DFT results

Within DFT (r2SCAN), Sc3Se2S2 [C2/m] (+2% uniaxial strain along [010], other dimensions held) is found to have a calculated electronic band gap of 0.00 eV. HfRe2S3Se2Te [Cm] (-0.8% biaxial strain in the (001) plane) was studied in PBE0 (remark: doubtful: the step to a band edge, which was taken from another method's bands, may not hold here), where its calculated smallest direct gap equals 2.097 eV. BaCo6As2 [P4/mmm] (+2.4% biaxial strain in the (001) plane, other dimensions held) was studied in DFT (PBEsol), where its mean nearest-neighbour (NN) spacing equals 2.469 Å, its shortest As–neighbor distance in the first coordination shell equals 2.340 Å and its longest As–X distance (X = first-shell neighbor) equals 2.340 Å. Zr3CrIn2C2 [P3m1] was studied in SevenNet-l3i5 (machine-learned potential), where its atomic volume equals 17.2 Å^3/atom. Ti9Al3C2N [P-3m1] was studied in DFT (LDA), where its density of states N(E) averaged over approximately EF ± 0.4 eV equals 0.810 states/eV per atom. Within r2SCAN+rVV10, Ge2TeSe6 [C2/m] (-0.8% biaxial strain in the (010) plane) is found to have a density of states N(E) averaged over approximately EF ± 0.2 eV of 0.145 states/eV per atom, a strain energy of 0.754 meV atom⁻¹ and a mean in-plane stress (negative in compression) of -0.536 GPa. Within TASK, HfZrTiS3Se3 [Cm] is found to have a strong optical absorption onset E_onset at 10 μm⁻¹ of 1.654 eV, a reflectance at 589 nm of 37.35 %, a n at 589 nm of 3.793, an extinction coefficient κ (λ = 589 nm) of 1.115, a n at 193 nm of 2.102 and an extinction coefficient κ (λ = 193 nm) of 1.609. Within WC, Pd3SeS5 [R3] (remark: doubtful: it includes the strain energy of another functional's geometry) is found to have an E_form of -0.28 eV atom⁻¹. Within hybrid DFT (HSE06), HgS [I-4m2] is found to have a directional harmonic mean hole mass ⟨1/mh*⟩⁻¹ of 0.108 mₑ. Within SG4, Ir7Hg [Fm-3m] is found to have an atomic volume of 14.7 Å^3/atom. When C3H3BrO2 (Cmc21) is measured, a = 6.309, b = 10.727, c = 6.391 Å (100 K, diffraction, on the paper's own axes). C3H3BrO2 [Cmc21] (at 3 GPa) was studied in HSE06+D3, where its lattice constant a equals 5.876 Å, its lattice parameter b equals 10.19 Å, its cell length c equals 6.315 Å, its mass density equals 2.652 g/cm3, its mean nearest-neighbour (NN) spacing equals 1.205 Å and its shortest H–neighbor distance in the first coordination shell equals 1.014 Å. When unstrained Bi2Te2S (R-3m) is measured, the band gap is 0.22 eV (polycrystal, from the Seebeck coefficient against temperature). tetradymite Bi2Te2S (+6.75% shear strain between [1-100] and [0001]) was studied in HSE06+D3, where its calculated smallest direct gap equals 0.680 eV, its strain energy equals 4.335 meV atom⁻¹ and its shear stress τ equals 0.492 GPa. PbTaNO2 [P4/mmm] (on the lattice of BaTaNO2) was studied in DFT (r2SCAN), where its bulk elastic modulus equals 185 GPa. Ti2MoPt [P4/mmm] was studied in hybrid DFT (HSE06) (remark: doubtful), where its average Fermi velocity equals 4.709 10⁵ m/s. Within HSE06+D3(BJ), α-Bi2SeO5 is found to have a calculated smallest direct gap of 4.104 eV and a directional harmonic mean hole mass ⟨1/mh*⟩⁻¹ of 1.845 mₑ. Ag2AlGaSe4 [I-4] (+1.6% biaxial strain in the (001) plane) was studied in DFT (r2SCAN), where its out-of-plane strain normal to (001) equals -2.455 %. Within DFT (PBEsol), PdAl2Br4Cl2 [I4/mmm] is found to have a density of states N(E) averaged over approximately EF ± 0.2 eV of 0.301 states/eV per atom. Sc3Sb2Te [P63/mmc] (+1% uniaxial strain along [1-100]) was studied in DFT (r2SCAN), where its density of states N(E) averaged over approximately EF ± 0.4 eV equals 0.419 states/eV per atom, its strain energy equals 0.654 meV atom⁻¹ and its uniaxial tensile stress (negative in compression) equals 0.874 GPa. C2N2O6S2 [C2/c] (at 3 GPa) was studied in r2SCAN+D3(BJ), where its effective mass of electrons equals 3.06 mₑ. Within M05, Ba5Se2S2Te [Immm] is found to have a calculated smallest direct gap of 3.924 eV. Pt5Ag3 [R-3m] was studied in EAM (force field) (remark: without LO-TO splitting), where its top zone-centre optical mode equals 229 cm⁻¹. Within PET-MAD-S 1.6 (machine-learned potential), ZnTiCl6 [Fm-3m] is found to have a lowest zone-center optical phonon frequency (negative if imaginary) of -66.26 cm⁻¹. Nb5Ir [Cmmm] (at 4 GPa) was studied in DFT (PBEsol), where its density of states N(E) averaged over approximately EF ± 0.2 eV equals 0.581 states/eV per atom. InGa4PAs4 [R3m] (at 2 GPa) was studied in GW (G0W0 from r2SCAN), where its calculated electronic band gap equals 1.21 eV. Within optB88-vdW, VSnSe2Te2 [P2/m] (remark: not the ground state; doubtful: it includes the strain energy of another functional's geometry) is found to have an E_form of -0.32 eV atom⁻¹. Ba4Al6O12Te [I-43m] was studied in PBEsol0, where its calculated smallest direct gap equals 4.301 eV. When UCu2Si2 (I4/mmm) is measured, the ordered moment is 2 μB (for U, neutron powder diffraction). UCu2Si2 [P4/nmm] was studied in mBEEF, where its density of states N(E) averaged over approximately EF ± 0.2 eV equals 0.896 states/eV per atom, its electron spin polarization in an energy window around EF equals 65.10 % and its maximum local spin moment equals 2.224 Bohr magnetons. Y6As5S [C2/m] was studied in r2SCAN-L, where its calculated electronic band gap equals 0.00 eV. Within DFT (PBEsol), BaSrAgP [F-43m] (remark: doubtful) is found to have a relative permittivity εr (electronic contribution, averaged over directions) of 29.79 and a static refractive index n(0) averaged over directions of 5.458. CdZr3S [Cmcm] was studied in DFT (PBEsol), where its atomic volume equals 20.3 Å^3/atom. In experiments on HgCN2 (P21/c), the volume is 15.25 Å³/atom (diffraction). HgCN2 (mercury(II) cyanamide) [R-3m] was studied in B3PW91, where its atomic volume equals 14.3 Å^3/atom. Within v2-sregTM, AgCr4MnSe8 [F-43m] is found to have a net spin moment of 1.14 μ_B/atom.